At the PET-MAD-S 1.6 (machine-learned potential) level, Ti$_2$MoIrSi$_4$ (Pm) (-1.5% biaxial strain in the (001) plane) shows a mean atomic volume of 14 Å3/atom.
In the lab, CaZn2Sb2 (P-3m1) at ambient pressure shows a volume of 25.50 Å³/atom (diffraction). At the r2SCAN level, CaZn$_2$Sb$_2$ (P$\bar{3}$m1) (at 1 GPa) shows a mean atomic volume of 25 Å3/atom.